Calculated properties

When zinc titanium fluoride (ZnTiF6) (Fm-3m) is calculated with DFT-HSE06, the theoretical band gap is 6.68 eV. When Cd3ZrSe2Cl6 (P2) is calculated with derived from a calculation of effective masses (r2SCAN on HSE06+D3's structure, without spin-orbit coupling), the mean electron mass within the layers in r2SCAN is 0.27 mₑ. We ran DFT-PBEsol on MgAlSiN3 (P21) and found that its volume is 10.6 Å³/atom. We ran DFT-r2SCAN on mercury tantalum sulfide (HgTaS2) (Aem2) (wavelength: 1100, thickness: 10) and found that its least plasma energy over polarisations is 0.99 eV, its ratio of the second-greatest to the greatest of the three principal plasma energies is 0.57, its width of the clear window above the lowest plasmon is 0.00 eV, its reflectance at 1100 nm is 50 %, its plasmonic quality −ε1/ε2 at 1100 nm is 0.76 and its lightness L* is 57. When Rb2Sr(TeO3)2 (R-3) is calculated with DFT-PBEsol, the volume is 20.2 Å³/atom. We ran r2SCAN, from the optical spectrum on the Li-Mg-In compound Li2Mg2In (R-3m) and found that its plasma energy of the free electrons is 5.98 eV. We ran r2SCAN, of the electrons alone, at long wavelengths on magnesium scandium oxide (MgSc2O4) (R3m) and found that its refractive index is 1.940 and its birefringence is 0.078. We ran r2SCAN+rVV10 on Rb3Sb2Cl9 (P-3m1) and found that its quadrupole coupling of ¹²¹Sb is 2.17 mm/s. We ran DFT-r2SCAN on BaSiN2 (I-42d) and found that its theoretical band gap is 2.57 eV. Measurements on BaSiN2 (Cmce) find an optical gap of 4.1 eV (roughly, at an unstated temperature). We ran r2SCAN+rVV10 with independent particles and HSE06's gap, where absorption reaches 1 per μm on SnAs2S (Pmn21) (gap: HSE06, wavelength: 589, thickness: 500) (remark: by direct transitions alone, 0.21 eV above the indirect gap) and found that its photon energy at which absorption reaches 1 per μm is 1.06 eV. We ran PBE, for the best-conducting or the mean polarisation on LiMg2Sn2 (I4/mmm) (wavelength: 300, thickness: 10) and found that its energy of the lowest plasmon for the best-conducting or the mean polarisation is 12.17 eV. We ran r2SCAN, of the electrons alone, at long wavelengths on scandium oxide (Sc16O21) (P-1) and found that its refractive index is 2.649 and its birefringence is 0.182. When elpasolite (K2NaAlF6) is calculated with r2SCAN+rVV10, the volume is 13.0 Å³/atom. Measurements on it find a volume of 13.36 Å³/atom (diffraction). We ran DFT-r2SCAN on the La-Ni-Ga compound La2NiGa10 (I4/mmm) and found that its shear modulus is 44 GPa and its Young's modulus is 112 GPa. When WOBr3 (Immm) is calculated with DFT-r2SCAN, the density is 5.41 g/cm³, the energy above competing phases is -9 meV/atom and the cohesive energy is 4.05 eV/atom. Experiment gives WOBr3 (phase not stated) a density of 5.87 g/cm³. We ran DFT-HSE06 on ZnS2O4 (C2/c) and found that its theoretical least direct gap is 2.86 eV. When sodium vanadium sulfide (Na3VS4) (I-43m) (species: S) is calculated with r2SCAN+rVV10, the energy to give off solid S is 0.78 eV per S atom and the mass that the first step gives off as S is 12.9 %. We ran r2SCAN+rVV10 on IrAsSe (Pmn21) and found that its energy of formation is -0.59 eV/atom. We ran Boltzmann equation in PET-OMat, on a structure that the potential relaxed and DFT didn't on Cs4UO5 (I4) (temperature: 300) and found that its share of the lattice thermal conductivity that is tunnelling between modes at 300 K by the Boltzmann equation in a learned potential is 12 %, its share of the heat-carrying phonons' scattering that is by four-phonon collisions at 300 K by the Boltzmann equation in a learned potential is 14 % and its free path beyond which half of the heat is carried at 300 K by the Boltzmann equation in a learned potential is 13.8 nm. We ran DFT-HSE06 on SmBiNb2O8 (C2) (remark: 4f levels left out) and found that its theoretical least direct gap is 4.34 eV. We ran linear response in PBEsol on Pd4PtAlI2 (I4/mmm) and found that its electron-phonon coupling λ is 0.17. When BaMg2Se3 (Cc) is calculated with DFT-PBEsol, the net moment is 0.00 μB/atom. We ran DFT-r2SCAN on BaPt2Ge2 (P4/nmm) and found that its share of sunlight that a flat surface absorbs is 39 %, its plasmonic quality −ε1/ε2 at 633 nm is 0.67, its reflectance at 633 nm is 62 %, its transmittance of daylight through a film 10 nm thick is 38 %, its contrast of the reflectance between polarisations at 633 nm is 11 points and its ratio of the second-greatest to the greatest of the three principal plasma energies is 1. When lithium barium bismuth telluride (Li3Ba2BiTe3) (Pmm2) is calculated with r2SCAN+rVV10, the theoretical band gap is 0.00 eV.